Computed values

compound, symmetry, case, method, remark, calculated band-gap energy [eV], experiment
Cs2VI3F, Immm, +3% uniaxial strain along [010], HISS, -, 4.00, -
Sc₂SiGe, Amm2, -, HSE06, -, 0.00, -
SrCa₃Sn₂O₈, Pm, -, r2SCAN0, -, 5.60, -
white tin (tin), -, -3.6% strain applied along the [100] axis, HSE12s, -, 0.00, "unstrained Sn (I41/amd): band gap 0 eV (a metal, no gap)"
zinc hexafluorostannate (ZnSnF₆), R3̄, -, M06-2X, -, 7.95, -
YO₂, C2/m, -, MS0, -, 4.69, -
indium monotelluride (InTe), Fmm2, -, optPBE-vdW, -, 0.16, "InTe (tetragonal TlSe-type, I4/mcm): band gap 0.4 eV (77 K, scanning tunnelling spectroscopy)"
GaAl₂N₃, P31m, -, PBEsol, -, 3.31, "GaAl2N3 (alloy, P63mc): band gap 4.87 eV (film, optical transmittance and reflectance)"
vanadium phosphide (VP), I4₁md, -, r2SCAN, -, 0.00, -
Ti₃NbMoSi₃, P4mm, -, HSE12s, -, 0.00, -
hafnia (HfO₂), P4₂/nmc, -, HSE06, -, 6.36, HfO2 (phase not stated): band gap 6.0 eV (gate oxide)
Sr2Ru4SiGe3, Amm2, -, HISS, -, 0.00, -
BiGaO3, Cm, at 12 GPa, mTASK, doubtful: the cell may not be fully relaxed, 3.28, -
inverse perovskite Sr₃SnO, -, -1.6% strain applied along the [001] axis, HSE12, -, 0.23, -
cadmium cyanamide (CdCN₂), I4̄2d, +0.75% (100) biaxial strain, HISS, -, 4.46, -
VTa2Nb2, P-1, -, HISS, -, 0.00, -